First-principles data

compound	symmetry	case	functional	result	measured
LiBiSi2O6	R3	-	GW (G0W0 from HSE06)	calculated minimum direct band gap 5.588 eV	-
MgCd3S4	P-4m2	-	HSE12	calculated minimum direct band gap 2.891 eV	-
Ga4TaNb3O16	C2	-3.6% uniaxial strain along [001], other dimensions held	HSE06 hybrid DFT	calculated minimum direct band gap 5.005 eV; strain energy per atom 16.21 meV/atom; stress along the uniaxial loading direction (positive for tension) -13.49 GPa	-
K3SeO4F	I4/mcm	-	HSE06@PBE	calculated minimum direct band gap 6.278 eV	-
alpha-Bi2SeO5	Aem2	+1.8% shear strain between [001] and [100]	HSE06+D3(BJ)	calculated minimum direct band gap 4.111 eV; hole effective mass mh* harmonically averaged over directions 1.880 m0	-
α-N	Pa-3	started as Pa-3	DSH	calculated minimum direct band gap 15.09 eV	N2 (Pa-3): optical gap = 8.5 eV (film, 6 K, VUV absorption)
C2N2	Pbca	at a pressure of 2 GPa	RS-DDH	calculated minimum direct band gap 7.561 eV	-
C23H11F5O2S2	P-1	at 0.5 GPa	DFT-LDA	calculated minimum direct band gap 1.549 eV	-
UCd2O5	C2/c	+2% biaxial strain in the (001) plane	HISS+SOC	calculated minimum direct band gap 4.457 eV; hole effective mass mh* harmonically averaged over directions 2.365 m0	-
C3H6WN2O6	P21/m	-	DD-RSH-CAM	calculated minimum direct band gap 6.846 eV	-
Si3As4	P-43m	-	GW (G0W0 from PBE)	calculated minimum direct band gap 0.853 eV	-
GeH3Cl	Cmc21	+2% equibiaxial strain in (001)	HSE06+D3	calculated minimum direct band gap 6.315 eV; hole effective mass mh* harmonically averaged over directions 1.585 m0; strain energy per atom 0.194 meV/atom; mean biaxial stress (tension positive) 0.193 GPa	-
ZnAl2SnN4	Pm	-1% biaxial strain in the (001) plane	DFT-LDA	calculated minimum direct band gap 1.073 eV	-
AlB4P3As2	R3m	-	HSE06 hybrid DFT	calculated minimum direct band gap 2.487 eV	-
Sn3Si2GeN8	Cm	-	DD-RSH-CAM	calculated minimum direct band gap 2.723 eV	-
BiAs3Se6	P21/m	-0.75% biaxial strain in the (001) plane	evGW0@r2SCAN	calculated minimum direct band gap 1.229 eV	-
copper titanium telluride (Cu2TiTe3)	P21/m	at the lattice parameters of Cu2ZrTe3	HSE12s	calculated minimum direct band gap 0.797 eV	-
Cd3PbSeTe3	P3m1	at the lattice parameters of Cd3HgSeTe3	HSE06 hybrid DFT	calculated minimum direct band gap 1.540 eV	-
BaCuSeF	P4/nmm	at the lattice parameters of SrCuSeF	HSE06 hybrid DFT	calculated minimum direct band gap 2.530 eV; hole effective mass mh* harmonically averaged over directions 0.647 m0	BaCuSeF (P4/nmm): band gap = 3.0 eV (298 K, bulk, undoped)
C12H14N4O6Zn	P-1	at a pressure of 0.5 GPa	DSH	calculated minimum direct band gap 6.146 eV	-
C6Al2Cl10N2S4	P-1	at a pressure of 3 GPa	rVV10	calculated minimum direct band gap 0.847 eV	-
titanium platinum nickel silicide (Ti3Pt2NiSi3)	Imm2	-	HSE06 hybrid DFT	calculated minimum direct band gap 1.353 eV	-
potassium cadmium zinc arsenide (KCd2Zn2As3)	R-3m	-	PBEsol0	calculated minimum direct band gap 1.072 eV	-
HfSi3O8	P2/m	-	HSE06@PBE	calculated minimum direct band gap 3.742 eV	-